Calculated properties

We ran r²SCAN on Zn4Si3GeN8 (space group P1) (at 1.5 GPa) and found that its volume is 10 Å³/atom.
When ordered Ta0.5Nb0.5As (space group Pc, monoclinic) is calculated with r²SCAN, the volume is 17 Å³/atom.
We ran PBEsol on SrIn2O4 (space group C2) and found that its volume is 15 Å³/atom. As measured, SrIn2O4 (Pnma) has a volume of 13.10 Å³/atom (diffraction).
When Ba2Nb2O7 (space group C2/m, monoclinic) (uniaxial [010] strain of +3%) is calculated with PBEsol, the volume is 20 Å³/atom.